ordered Ba0.5Sr0.5HfO3 (Fm-3m) was studied in MACE-MPA-0 (machine-learned potential), where its average volume per atom equals 15 Å^3/atom. Within PBEsol, WHfO4 (P21/c) is found to have an average volume per atom of 12 Å^3/atom. Within SevenNet-l3i5 (machine-learned potential), ScInO3 (R32) is found to have an average volume per atom of 13 Å^3/atom. Ag was studied in RPBE, where its average volume per atom equals 19 Å^3/atom. As measured, it has a volume of 16.87 Å³/atom (diffraction).